- zinc-blende ZnS (F-43m), (110) surface, 9.6 Å film: MS2 ionization energy 6.26 eV; vs expt.: ionisation energy 7.5 eV ((110) face, photoemission)
- strontiofluorite (SrF₂), neutral V_{Sr}, F-rich limit, 24-atom supercell: r²SCAN formation energy 2.43 eV
- TiTaGe₂Si₂(100) (C2, monoclinic), 8.5 Å thick: PBEsol surface energy 1.90 J/m²
- Ge₂BiSb₃Te₅Se₃ (Cm, monoclinic): HSE06 (remark: doubtful: it includes the strain energy of another functional's geometry) energy of mixing from Ge2BiSb3Te8 and Ge2BiSb3Se8 in the Cm structure 14.94 meV/atom